DFT results

Q: What does LAK give for γ-CuI (space group F-43m)?
A: The zone-center transverse-optic mode frequency ω_TO is 108 cm⁻¹.
When it is measured, the zone-centre TO phonon is 124 cm⁻¹ (zincblende).

Q: What does vdW-DF2 give for SnCaO₃ (space group Pnma)?
A: The bulk modulus B_0 is 130 GPa.
In the lab, SnCaO3 (Pnma) shows a bulk modulus of 163 GPa (high-pressure diffraction).

Task: estimate the LAK result for C15 LuRh2 (space group Fd-3m).
Answer: heat of formation -0.7 eV per atom

Q: What does DFT-LDA give for C14 Os₂Y?
A: The mean atomic volume is 17 Å³/atom.

Task: estimate the PBE+D3 result for AlCl₃ (space group C2/m).
Answer: cell length a 5.942 Å, lattice parameter b 10.285 Å, c lattice constant 6.194 Å and lattice parameter β 108.18 degrees
Experiment gives it a = 5.914, b = 10.234, c = 6.148 Å (diffraction structure refinement, on the paper's own axes).

Q: What does SCAN give for zircon-type VTbO₄?
A: The elastic constant C33 is 328 GPa, the elastic constant C44 is 48.2 GPa and the elastic constant C66 is 16.5 GPa.
As measured, it has a C66 of 13.1 GPa.

Task: estimate the MS2 result for Zn₂CaP₂ (space group P-3m1).
Answer: mean atomic volume 19 Å³/atom
When it is measured, the volume is 19.31 Å³/atom (diffraction).

Task: estimate the revPBE result for W₂Na₂O₇ (space group Cmce).
Answer: high-frequency dielectric constant 3.06